Calculated properties

## YSiI (space group P-3m1)
r²SCAN+rVV10 results
V/N: 27.4 Å³/atom

## Cs2MgSiO4 (space group Cmc21, no. 36)
r²SCAN+U results
V/N: 18.8 Å³/atom

## Zr5Pb3 (space group P63/mcm)
r²SCAN+rVV10 results
V/N: 23.4 Å³/atom
observed: volume = 23.04 Å³/atom (diffraction)

## Ir2VSn (space group I4/mmm)
r2SCAN results
V/N: 15.3 Å³/atom

## SmTaB4 (space group Pbam, no. 55)
r²SCAN+rVV10 results
V/N: 11.2 Å³/atom

## CaPb31Se32 (space group Pm-3m, no. 221)
r²SCAN+rVV10 results
V/N: 28.9 Å³/atom

## ordered CdSe0.5S0.5 (space group P3m1, no. 156)
HSE06 results
V/N: 27.2 Å³/atom

## Sc4N (space group C2/c, no. 15)
r2SCAN results
V/N: 19.8 Å³/atom

## B13AsSe14 (space group R3, no. 146), non-spin-polarized
r²SCAN+D4 results
V/N: 17.1 Å³/atom

## La2N (space group R-3m, no. 166)
r2SCAN results
V/N: 26.6 Å³/atom

## rhombohedral Bi2Te3 (space group R-3m, no. 166), non-spin-polarized
r²SCAN+rVV10 results
V/N: 35.1 Å³/atom
observed: Bi2Te3 (R-3m): volume = 33.87 Å³/atom (diffraction)

## La4Ni3Ge (space group Pmm2)
r2SCAN results
V/N: 23.6 Å³/atom

## Mn17Fe12 (space group I-43m, no. 217)
r2SCAN results
V/N: 13.1 Å³/atom

## HoOsGeH (space group P4/nmm, no. 129)
HSE06 results
V/N: 14.9 Å³/atom

## Li2ScIn2 (space group I4/mmm, no. 139)
r2SCAN results
V/N: 19.8 Å³/atom

## CaMg6Zn2 (space group P-31m, no. 162)
r2SCAN results
V/N: 21.8 Å³/atom